Computed values

* monoclinic KSePS [Cc], on the lattice of KSeAsS: MACE-MPA-0 (machine-learned potential) highest zone-centre vibration of the computed cell 471.4 cm⁻¹
* Nb3TaPN3 [Cm]: HSE06 hybrid DFT volume 12 Å³ per atom
* trigonal AlGa<sub>3</sub>N<sub>2</sub>P<sub>2</sub> [P3m1], -0.75% uniaxial strain along [11-20]: DFT (PBEsol) mean transverse strain 0.221 %
* GaVO4 [Fd-3m]: r2SCAN meta-GGA formation energy -2.2 eV per atom
* orthorhombic CaO<sub>2</sub> [Cmcm]: HISS calculated smallest direct gap 6.204 eV
* trigonal ZnHgSSe [P3m1], +3% biaxial strain in the (0001) plane: AM05 energy relative to the unstrained cell 11.74 meV/atom, mean in-plane stress, positive in tension 2.571 GPa
* trigonal Nb<sub>3</sub>TiS<sub>5</sub>Se<sub>3</sub> [P3m1]: optPBE-vdW calculated band gap 0.0 eV
* orthorhombic Hg<sub>4</sub>ZnSTe<sub>4</sub> [Imm2]: r²SCANh volume 32 Å³ per atom
* hexagonal Al<sub>2</sub>ZnCuBa<sub>2</sub> [P-6m2]: PET-OMAD-S (machine-learned potential) (remark: without LO-TO splitting) highest zone-center phonon 265 cm⁻¹
* orthorhombic CuMo [Amm2]: vdW-DF-C09 density of states within about 0.2 eV of the Fermi level 0.629 states/eV per atom
* Pt2Se3Te [P3m1]: rVV10 density of states within about 0.2 eV of the Fermi level 0.321 states/eV per atom
* Al4P2AsSb [R3m], +3% biaxial strain in the (0001) plane: r²SCAN50 calculated band gap 3.3 eV
* MnS2 [R-3m]: HSE06 hybrid DFT calculated band gap 0.3 eV; vs expt.: MnS2 (Pa-3): band gap 2.0 eV (approximate value quoted from Zhou et al.)
* Cu2ZnGeTe3S [Cm]: r2SCAN meta-GGA formation energy -0.3 eV per atom
* tetragonal Ag<sub>2</sub>NiLa<sub>3</sub> [P4/mmm]: r2SCAN meta-GGA density of states within about 0.2 eV of the Fermi level 0.936 states/eV per atom, shear modulus (Hill average) 7.89 GPa, Young's modulus (Hill average) 22.63 GPa, elastic constant C11 74.28 GPa, elastic constant C12 44.26 GPa, elastic constant C13 50.66 GPa
* Cu3Ge [I4/mmm]: r2SCAN meta-GGA resistivity times mean free path, ρλ (in the basal plane) 8.551 10⁻¹⁶ Ω m², resistivity times mean free path, ρλ (along c) 10.51 10⁻¹⁶ Ω m², energy relative to the Pm-3m structure 0.90 meV/atom
* KBaAs [F-43m]: PET-OMat-S+D3(BJ) (machine-learned potential) bulk modulus 24 GPa
* trigonal CSi<sub>11</sub> [P3m1]: HLE17 density of states within about 0.4 eV of the Fermi level 0.034 states/eV per atom
* tetragonal Cd<sub>3</sub>Zr<sub>2</sub> [P4/nmm]: r2SCAN meta-GGA formation energy -0.1 eV per atom
* tetragonal In<sub>2</sub>Pt<sub>3</sub>Ti [P4/mmm]: PBEsol+DMFT largest lasting moment of a d shell in the paramagnet 0.121 μB, largest instantaneous moment of a d shell 1.543 μB, mass enhancement of the quasiparticles 1.081
* cubic NbTaSc<sub>6</sub>O<sub>2</sub> [Fm-3m]: r2SCAN meta-GGA lattice constant a 8.845 Å, density 5.524 g/cm³, mean distance to the nearest neighbour 2.395 Å
* tetragonal Ag<sub>4</sub>Br<sub>3</sub>I [I-42m]: DFT (PBEsol) volume 30 Å³ per atom
* monoclinic AlHf<sub>2</sub>N [C2/m]: r2SCAN meta-GGA lattice constant a 5.492 Å, lattice constant b 3.172 Å, lattice constant c 7.435 Å, density 10.53 g/cm³, mean distance to the nearest neighbour 2.415 Å, mean distance from N to its 6 nearest neighbours 2.236 Å
* Hf4ZnAlN2 [P-6m2]: HSE06 hybrid DFT calculated band gap 0.0 eV
* tetragonal CuCsC<sub>2</sub> [P4/mmm], on the lattice of RbCuC2: HSE06 hybrid DFT calculated smallest direct gap 2.723 eV
* monoclinic Al<sub>5</sub>Sb<sub>3</sub>As<sub>2</sub> [Cm]: MACE-MPA-0 (machine-learned potential) formation energy -0.3 eV per atom
* monoclinic GaInLi<sub>2</sub>Se<sub>2</sub>Te<sub>2</sub> [C2]: DFT (PBEsol) bulk modulus 31 GPa
* cubic Ga<sub>3</sub>Ge [Fm-3m]: HSE06 hybrid DFT (remark: doubtful: the k-mesh, or the interpolation on it, may be too coarse) density of states within about 0.2 eV of the Fermi level 0.492 states/eV per atom, mean Fermi velocity 9.374 10⁵ m/s
* Na6O2S [P-31m]: DFT (PBEsol) bulk modulus 28 GPa
* rhombohedral Pb<sub>5</sub>SSe<sub>3</sub>Te [R3m]: AM05 calculated smallest direct gap 0.464 eV
* orthorhombic SnGaZn<sub>2</sub>Cu<sub>4</sub>La<sub>2</sub> [C222]: r2SCAN meta-GGA density 7.435 g/cm³, mean distance to the nearest neighbour 2.632 Å, lattice constant a 6.083 Å, lattice constant b 10.46 Å, lattice constant c 5.976 Å, mean distance from the Cu site to its 5 nearest neighbours 2.527 Å
* trigonal GeSn<sub>2</sub> [P3m1], +1.5% uniaxial strain along [0001]: HSE06 hybrid DFT volume 31 Å³ per atom